Calculated properties

[DFT-LDA] MnGe (P213): a-axis lattice constant = 4.592 Å, crystallographic density Dx = 8.752 g/cm^3, mean nearest-neighbour distance = 2.329 Å, shortest interatomic contact = 2.329 Å [measured: a = 4.797 Å (cubic B20 (FeSi type), single crystal X-ray diffraction)]
[DFT (PBEsol)] HfZrO₄ (hafnium zirconium oxide) (Pban): a-axis lattice constant = 5.047 Å, cell parameter along the b axis = 5.158 Å, lattice parameter c = 5.043 Å, crystallographic density Dx = 8.442 g/cm^3, mean nearest-neighbour distance = 2.048 Å, average distance from Hf to its 4 nearest neighbors = 2.041 Å